When MgAg2 (space group Immm, orthorhombic) (-0.75% uniaxial strain along [001]) is calculated with LDA (remark: without LO-TO splitting), the highest phonon wavenumber at q = 0 (without LO–TO splitting) is 240 1/cm. When zinc-blende SiGe (space group F-43m) (+3.38% shear strain between [110] and [001]) is calculated with PBEsol (remark: without LO-TO splitting), the highest phonon wavenumber at q = 0 (without LO–TO splitting) is 412 1/cm. Measurements on Si0.5Ge0.5 (diamond-type random alloy, Fd-3m) find a highest zone-centre phonon of 490 cm⁻¹ (film, 300 K, Raman scattering). We ran LDA on Pb2ZrTiO6 (space group Pmm2, orthorhombic) (remark: without LO-TO splitting) and found that its highest phonon wavenumber at q = 0 (without LO–TO splitting) is 732 1/cm. We ran PBE on 2H-CuGaO2 (+2% biaxial strain in the (0001) plane, other dimensions held) (remark: without LO-TO splitting) and found that its highest phonon wavenumber at q = 0 (without LO–TO splitting) is 690 1/cm. As measured, unstrained CuGaO2 (rhombohedral delafossite, R-3m) has a highest zone-centre phonon of 729 cm⁻¹ (Raman spectroscopy). When MnFeCo6 (space group P4/mmm, tetragonal) is calculated with PET-OMat-S (machine-learned potential) (remark: without LO-TO splitting), the highest phonon wavenumber at q = 0 (without LO–TO splitting) is 276 1/cm. We ran PBE on CaBi2SnO6 (space group R-3, rhombohedral) (remark: without LO-TO splitting) and found that its highest phonon wavenumber at q = 0 (without LO–TO splitting) is 589 1/cm. When B2 MgAu (space group Pm-3m) is calculated with PBE (remark: doubtful; without LO-TO splitting), the highest phonon wavenumber at q = 0 (without LO–TO splitting) is 171 1/cm. We ran PBE on hcp Mg (space group P63/mmc, hexagonal) (-1% biaxial strain in the (0001) plane) (remark: without LO-TO splitting) and found that its highest phonon wavenumber at q = 0 (without LO–TO splitting) is 256 1/cm. As measured, unstrained Mg (hcp, P63/mmc) has a highest zone-centre phonon of 7.23 THz (290 K, Γ3+ mode, from force-constant fit to measured phonon data). When ZnSnO3 (space group R3c) (+2% biaxial strain in the (0001) plane) is calculated with PBE (remark: without LO-TO splitting), the highest phonon wavenumber at q = 0 (without LO–TO splitting) is 616 1/cm. When LiH (space group Fm-3m) (+3% uniaxial strain along [110]) is calculated with PBE+D3(BJ) (remark: without LO-TO splitting), the highest phonon wavenumber at q = 0 (without LO–TO splitting) is 721 1/cm. Measurements on unstrained LiH (Fm-3m) find a highest zone-centre phonon of 590.4 cm⁻¹ (zone-centre TO phonon). When B2 TiRu (space group Pm-3m) (at 3 GPa) is calculated with LDA (remark: without LO-TO splitting), the highest phonon wavenumber at q = 0 (without LO–TO splitting) is 240 1/cm. When Cu2InAlO4 (space group C2/m) (+1% biaxial strain in the (001) plane) is calculated with PBEsol (remark: without LO-TO splitting), the highest phonon wavenumber at q = 0 (without LO–TO splitting) is 688 1/cm. We ran PBEsol on fluorite-type MgF2 (-3% uniaxial strain along [110]) (remark: without LO-TO splitting) and found that its highest phonon wavenumber at q = 0 (without LO–TO splitting) is 396 1/cm. Measurements on unstrained MgF2 (rutile, P42/mnm) find a highest zone-centre phonon of 511.2 cm⁻¹ (single crystal, 300 K, Raman spectroscopy). When HfSiC2 (space group R3m, rhombohedral) is calculated with PET-OMat-S (machine-learned potential) (remark: without LO-TO splitting), the highest phonon wavenumber at q = 0 (without LO–TO splitting) is 763 1/cm. When Ag2Ge2O3 (space group R-3m, rhombohedral) (at 1.5 GPa) is calculated with PET-OMAD-S (machine-learned potential) (remark: without LO-TO splitting), the highest phonon wavenumber at q = 0 (without LO–TO splitting) is 675 1/cm. When WMoS4 (space group P-6m2, hexagonal) is calculated with PBE+D3(BJ) (remark: without LO-TO splitting), the highest phonon wavenumber at q = 0 (without LO–TO splitting) is 467 1/cm.